monoclinic FePTe4 (C2/m, no. 12) by r2SCAN+rVV10 -> calculated bandgap 0.00 eV
monoclinic ZrTa3Pt2Ge4 (Cm, no. 8), +1% [001] uniaxial strain by r2SCAN meta-GGA -> calculated bandgap 0.00 eV
orthorhombic Rh3Pt4 (Immm, no. 71), +1.2% [001] uniaxial strain by DFT (PBEsol) -> calculated bandgap 0.00 eV
PdPtOCl2 (C2/c) by HSE06 hybrid DFT -> calculated bandgap 2.28 eV
Zr2Ta3NbN2 (P4mm), -0.8% biaxial strain in the (001) plane by r2SCAN meta-GGA -> calculated bandgap 0.00 eV
TaNbVN3 (P3m1), +0.5% biaxial strain in the (0001) plane by PBEsol+DMFT -> calculated bandgap 0.00 eV
orthorhombic GaAl5SbAs5 (Pmm2, no. 25), strained +4.5% in shear between [100] and [010] by rMS-RPBEl -> calculated bandgap 1.15 eV
tetragonal Ca2ScAg4Ge3 (P-4m2, no. 115), using the Ca2ScPd4Ge3 cell parameters by SCAN+rVV10 -> calculated bandgap 0.00 eV
AuAlSnSe4 (I-4) by HSE06 hybrid DFT -> calculated bandgap 1.63 eV
orthorhombic SbGaO3 (Pnma, no. 62) by sX-LDA -> calculated bandgap 3.04 eV
orthorhombic Zr2Rh4NiPd (Cmmm, no. 65) by r2SCAN meta-GGA -> calculated bandgap 0.00 eV
Ag3P11 (Cm) by r2SCAN meta-GGA -> calculated bandgap 0.98 eV
monoclinic Ta2V4FeIr (Pm, no. 6), -0.5% [010] uniaxial strain by HSE06 hybrid DFT -> calculated bandgap 0.00 eV
Ag2MnTeO6 (R3) by mBEEF -> calculated bandgap 1.24 eV
β-tin monoselenide (Cmcm, no. 63), 2 GPa by HISS -> calculated bandgap 0.41 eV; vs lab value: SnSe (phase not stated) at ambient pressure: band gap = 0.9 eV (indirect, bulk)
trigonal Na2BeSnP2 (P3m1, no. 156), using the Na2BeGeP2 cell parameters by N12 -> calculated bandgap 0.46 eV
rhombohedral Ag3GeF7 (R3m, no. 160), +3% [11-20] uniaxial strain by HSE06 hybrid DFT -> calculated bandgap 2.58 eV
orthorhombic Fe5PtPdNi3 (Amm2, no. 38) by PBEsol+DMFT -> calculated bandgap 0.00 eV
orthorhombic Sc5BiTe4 (Immm, no. 71) by HSE06 hybrid DFT -> calculated bandgap 0.00 eV
monoclinic Ni2BiSbAs2 (P2_1, no. 4) by PBEsol+DMFT -> calculated bandgap 0.00 eV
potarite (PdHg) (P4/mmm), +4.5% shear strain between [100] and [001] by r2SCAN meta-GGA -> calculated bandgap 0.00 eV
rhombohedral C5N4 (R3c, no. 161) by mBJ -> calculated bandgap 6.61 eV
trigonal ordered GaTe0.5Se0.5 (P-3m1, no. 164), 4 GPa by HSE12s -> calculated bandgap 0.92 eV; vs lab value: GaTe0.5Se0.5 (alloy, monoclinic, C2/m): band gap = 1.8 eV (nanostructure, photoluminescence)
tetragonal Zr3Rh4Ni (P4/mmm, no. 123) by r2SCAN meta-GGA -> calculated bandgap 0.00 eV
tetragonal SrCu2O2 (I4_1/amd, no. 141), +2% (100) biaxial strain, out-of-plane dimension fixed by HLE16 -> calculated bandgap 2.27 eV; vs lab value: SrCu2O2 (I41/amd): band gap = 3.2 eV (p-type)
monoclinic NaCN (sodium cyanide) (Cc, no. 9), 0.5 GPa by WC -> calculated bandgap 4.86 eV
trigonal Mg4S2SeTe (P3m1, no. 156) by DFT-LDA -> calculated bandgap 1.38 eV
tetragonal MnPd4CuGa2 (P4/mmm, no. 123), 6 GPa by r2SCAN meta-GGA -> calculated bandgap 0.00 eV
V4Co5Bi5 (I-4) by PBEsol+U -> calculated bandgap 0.68 eV
trigonal Zr3SSe3Te2 (P3m1, no. 156), -2.4% (0001) biaxial strain by MS-B86bl -> calculated bandgap 0.00 eV
tetragonal Sc2Ti2MoAl3 (I-4m2, no. 119) by MN15-L -> calculated bandgap 0.00 eV
rhombohedral Ni2AgAl4 (R3m, no. 160) by DFT (PBEsol) -> calculated bandgap 0.00 eV